Calculated properties

| Formula | Space group | Theory | Remark | Result | expt. |
|---|---|---|---|---|---|
| YLiF4 | I41/a, tetragonal | DFT-PBE | the highest polar mode's | TO phonon frequency at Γ 404 cm^-1 | - |
| Ruddlesden–Popper Ti2Sr3O7 | I4/mmm, tetragonal | RPBE | - | computed minimum direct energy gap 2.19 eV | - |
| Na2B8O13 | P21/c, monoclinic | BLYP | - | formation energy from the elements -2.5 eV atom⁻¹ | formation enthalpy -5902.8 kJ/mol, or -2.6599 eV/atom (298 K) |
| chalcocyanite (CuSO4) | - | DFT-PBEsol | - | cell volume per atom 11 Å³/atom | volume 11.30 Å³/atom (diffraction) |